DFT results

additional H atom in a-Ta₄N₅, gas-phase H₂ in equilibrium with the half-filled most stable site, ideal-gas approximation, mean over simulation cells | PBEsol on rescaled r2SCAN geometries (remark: not checked against measurements; a learned potential made the glass) | common logarithm of the gas pressure p (bar) at 25 °C -8.8 | common logarithm of the gas pressure p (bar) at 100 °C -5.7 | common logarithm of the gas pressure p (bar) at 400 °C 0.0
diamond cubic Si, point defect O(Si), ground-state configuration in each charge state | r2SCAN | E(0/-1) - E_VBM 0.64 eV | pressure coefficient of the (0/-1) charge transition level with respect to the valence band edge 13 meV/GPa | d(E_C − E_T)/dp, 0/-1 level -30 meV/GPa; vs experimental value: Si (Fd-3m): defect level above the valence band 0.41 eV (for O, acceptor)
the gas-phase oxygen transfer Ru(chd)(CO)2 + N2O → RuO(chd)(CO)2 + N2, chd: 1,3-cyclohexadiene | ωB97M-V//ωB97X-D3(BJ) (remark: this method missed its lab check on activation energies; a lower saddle may exist) | ΔH‡(298 K) relative to separated reactants on the singlet surface 116.8 kJ/mol
(110)-oriented rock-salt MgO/BeO superlattice, repeating sequence of 3 then 1 cation planes, unstressed cell | r2SCAN+rVV10 (remark: not checked against measurements) | total energy referenced to 0.75 NaCl-type MgO plus 0.25 wurtzite-type BeO 255.0 meV per formula unit
slab model of the monoclinic HfO₂ (001) surface (P21/c, free-standing, 6 cation layers), 2×1 cell, bare, doped with 2 Y for Hf and 1 O vacancy per 53 Å² cell, dopants in the second cation layer | r2SCAN+rVV10 (remark: not checked against measurements; includes a move of the O vacancy to the surface) | mean Y ECoN 6.05 | average Y bond length 2.245 Å | average Bader charge of Y 2.22 e | closest Y···Y contact distance 3.38 Å | minimum distance between Y and the oxygen vacancy 3.88 Å | mean change of the bond vectors well away from the dopants 0.03 Å
CrB-type TaB | r2SCAN | unit-cell edge length a 3.2774 Å | lattice constant b 8.6827 Å | lattice parameter c 3.1545 Å; vs experimental value: a = 3.279, b = 8.67, c = 3.155 Å (polycrystal, X-ray diffraction, on the paper's own axes)
Cu interstitial in a-Al₃O₃N, q = -1, E_F = E_g/2 above the VBM, average of the lowest-energy sites of all cells | PBEsol on r2SCAN geometries (remark: not checked against measurements; a learned potential made the glass) | formation energy with μ_Cu = E(bulk Cu) 3.38 eV | solution energy (atomic Cu reference) -0.70 eV
reaction Ru(CH2C(CH)CH2)(cymene)* → Ru(cymene)* + CH2C(CH)CH2* on Ru(0001), cymene: p-cymene | optB88-vdW//rev-vdW-DF2 (remark: the same calculation in rev-vdW-DF2 missed its lab check) | reaction barrier measured from the adsorbed reactant 0.38 eV